First-principles data

Calculations on YCoSi (space group P4/nmm) with vdW-DF yield a DOS near EF (about ±0.2 eV) of 0.897 states/eV per atom, a spin polarization near the Fermi level of 17.32 % and a maximum local spin moment of 0.130 μ_B. With PET-MAD-S 1.6 (machine-learned potential), we obtain for Al7P5Sb2 (space group R3m) an enthalpy of formation of -0.53 eV per atom. With r2SCAN, we obtain for LuGa4AlP6 (space group P3m1) a V/N of 21.6 Å3/atom. With HSE06+BSE, we obtain for tetragonal SiS2 (space group I-42d) a lowest direct exciton binding energy of 0.280 eV, an excitation energy of the lowest-lying bright excitonic state of 4.039 eV and a n at 589 nm including e–h interaction of 2.497. Calculations on CoGe (space group Pnma) with LDA yield a DOS near EF (about ±0.4 eV) of 0.811 states/eV per atom. With LDA, we obtain for HgBiP (space group P3m1) (remark: doubtful) an average electron speed at the Fermi level of 8.561 10⁵ m/s. Calculations on SrNiSnN (space group P4/nmm) with r2SCAN yield a V/N of 18.4 Å3/atom. Calculations on ZrPd3 (space group Pm-3m) with WC yield a V/N of 15.7 Å3/atom. Measurements on ZrPd3 (P63/mmc) find a volume of 15.74 Å³/atom (diffraction). Calculations on Rh3ZnGa2 (space group P4/mmm) with PET-OMat-S (machine-learned potential) yield a C44 of 79.61 GPa, a Voigt-Reuss-Hill Poisson ratio ν_VRH of 0.301, an aggregate compressional wave velocity VP of 5.240 km s⁻¹, a polycrystalline shear wave velocity of 2.795 km s⁻¹ and a Debye temperature ΘD from the average sound velocity of 386.7 K. With HSE06, we obtain for La2GaSi3 (space group Pmm2) a V/N of 21.9 Å3/atom. With PBEsol, we obtain for BeAg2SnSe4 (space group I-42m) an incompressibility of 59 GPa. With LDA, we obtain for Sc2InTe (space group R3m) a V/N of 23.8 Å3/atom. Calculations on LiSnGaF6 (space group P312) with PET-MAD-S 1.6 (machine-learned potential) (remark: without LO-TO splitting) yield a highest-frequency Γ mode without LO–TO splitting of 529 cm^-1. Calculations on YTiBr2Cl4 (space group P1) with HSE06+D3(BJ) yield a net magnetic moment μ of 0.12 Bohr magnetons per atom. With r2SCAN, we obtain for ZnTe a V/N of 28.6 Å3/atom. When it is measured, the volume is 28.22 Å³/atom (diffraction). With r2SCAN, we obtain for WRh2Cu (space group I4/mmm) a lattice parameter a of 3.883 Å, a lattice parameter c of 7.234 Å, a crystal density of 13.80 g cm⁻³ and an average nearest-neighbour interatomic distance of 2.653 Å. Calculations on K3Ta2BiO9 (space group P-3m1) (+1.5% biaxial strain in the (0001) plane) with HISS yield a V/N of 13.1 Å3/atom. Calculations on rutile TiO2 (space group P4_2/mnm) with r2SCAN yield a V/N of 10.4 Å3/atom. Experimentally, TiO2 (P42/mnm) has a volume of 10.40 Å³/atom (diffraction). With PBEsol+DMFT, we obtain for MoTeS4 (space group P2/m) a max. long-lived d moment (PM state) of 1.713 μ_B and a highest instantaneous on-site magnetic moment of the d electrons of 2.336 μ_B. Calculations on HfTe (space group P-6m2) with LDA (remark: without LO-TO splitting) yield a highest-frequency Γ mode without LO–TO splitting of 191 cm^-1. With HSE06, we obtain for Li3VO4 (space group I-42m) a calculated band gap Eg of 5.74 eV. In experiments on Li3VO4 (Pmn21), the optical gap is 3.87 eV (single crystal, UV-visible transmission edge). Calculations on Ca4Cu4As2BiSb (space group Imm2) with HSEsol (remark: doubtful) yield a calculated band gap Eg of 0.22 eV. Calculations on ZrNbTi2Ge2 (space group I4mm) with PET-OMat-S (machine-learned potential) yield a V/N of 17.3 Å3/atom. Calculations on PbSn3S4 (space group Cmmm) with PBEsol yield an incompressibility of 61 GPa. Calculations on TiSi2O6 (space group C2) with PBEsol yield a V/N of 14.7 Å3/atom. Calculations on WAl (space group P-6m2) with r2SCAN yield a V/N of 15.4 Å3/atom. Calculations on Ba4Ca4GaSn3 (space group P1) with PET-OMAD-S (machine-learned potential) yield an incompressibility of 21 GPa. With PET-MAD-S 1.6 (machine-learned potential), we obtain for La2ZnCd (space group Pmm2) a V/N of 27.8 Å3/atom. With PBEsol+D3(BJ), we obtain for Cs2SrF4 (space group I4/mmm) (-0.5% biaxial strain in the (001) plane) (remark: without LO-TO splitting) a highest-frequency Γ mode without LO–TO splitting of 454 cm^-1. With SevenNet-0 (machine-learned potential), we obtain for AlBN2 (space group R3m) (+1.5% shear strain between [1-100] and [0001]) a total energy per atom referenced to zero strain of 0.564 meV atom⁻¹ and a tangential stress of 1.460 GPa. Calculations on MgAuGa (space group F-43m) with HISS yield a lowest zone-center optical phonon frequency (negative if imaginary) of 128.7 cm^-1. With PBEsol, we obtain for RbInAsH (space group P3m1) (remark: without LO-TO splitting) a highest-frequency Γ mode without LO–TO splitting of 1405 cm^-1.